Computed values

formula	symmetry	case	theory	remark	result	experimental value
CaPSe3	P21/c	-	PET-OMAD-S (machine-learned potential)	-	volume 24.0 Å³/atom	volume 24.90 Å³/atom (diffraction)
NaBa3IrO6	R-3c	neutral Ba vacancy (V_Ba), 44-atom supercell, referenced to the pure elements	PET-OMat-S (machine-learned potential)	-	formation energy 4.88 eV	-
ZnAl4As4Se (11-20) surface	R3m	8.0 Å thin film	sX-LDA	-	ionization potential 5.96 eV	-
AgZnGaS3	Cm	Cu dopant on an Ag site (Cu_Ag), 1 in every 6 substituted	DFT (r2SCAN)	-	lattice constant a 12.86 Å; lattice constant b 3.799 Å; lattice constant c 5.604 Å; mean distance from the doped site to its 4 nearest neighbours 2.340 Å; change in volume per atom -1.530 %	-
Bi3As5Se12	Pm	-	DFT (LDA)	-	hole mass (harmonic mean over directions) 0.940 m_e	-
Al2Cu	P21/m	-	hybrid DFT (HSE06)	doubtful: it includes the strain energy of another functional's geometry	formation energy -0.07 eV/atom	Al2Cu (I4/mcm): formation enthalpy -9.75 kcal/mol (298 K)
Sc2PBi	R-3m	-	PET-OMAD-S (machine-learned potential)	-	lowest optical phonon at the zone centre (negative if imaginary) 105.8 cm⁻¹	-
LaY2In9	P4/mmm	Sc dopant on an Y site (Sc_Y), 1 in every 4 substituted	DFT (r2SCAN)	-	substitution energy 0.60 eV	-